DFT results

Q: What does HSE06 give for Ti5Co2 (space group No. 15) (uniaxial strain ε = -1% along [010])?
A: The calculated VBM–CBM gap is 0.00 eV.

Q: What does AM05 give for TaNb2CN2 (space group No. 164)?
A: The DOS within ~0.2 eV of EF is 0.434 states/eV per atom.

Q: What does PET-OMAD-S (machine-learned potential) give for AlGaNAs (space group No. 25) (Pmm2 ordered phase, 22% dissimilar pairs)?
A: The E_rel (reference: Pmm2 ordering, 44% unlike pairs) is 1.885 meV/atom.

Q: What does r2SCAN give for GdScCu4 (space group No. 53) (remark: doubtful: it includes the strain energy of another functional's geometry)?
A: The formation energy per atom is -0.19 eV atom⁻¹.

Q: What does r2SCAN give for TaRh2 (space group No. 65)?
A: The formation energy per atom is -0.63 eV atom⁻¹.

Task: estimate the vdW-DF-cx result for Ti2SeS (space group No. 164).
Answer: calculated VBM–CBM gap 0.00 eV

Task: estimate the HSE06 result for BAl4P4As (space group No. 82).
Answer: calculated VBM–CBM gap 1.99 eV

Q: What does r²SCAN+SOC give for bcc antimony?
A: The mean atomic volume is 26.9 A^3/atom.
In experiments on Sb (R-3m), the volume is 29.99 Å³/atom (78 K, diffraction).

Q: What does r2SCAN give for MgGeIn2Ga2O8 (space group Cm)?
A: The hole eff. mass (directional harmonic avg.) is 1.983 m₀.

Task: estimate the PBEsol result for Zr3Bi2Sb (space group Cmcm).
Answer: DOS within ~0.4 eV of EF 0.612 states/eV per atom

Task: estimate the PBEsol result for K2ScH5 (space group No. 123) (lattice fixed to that of K2AlH5).
Answer: bulk modulus 34 GPa

Task: estimate the PBEsol result for rubidium bromide (space group No. 160).
Answer: hole eff. mass (directional harmonic avg.) 1.403 m₀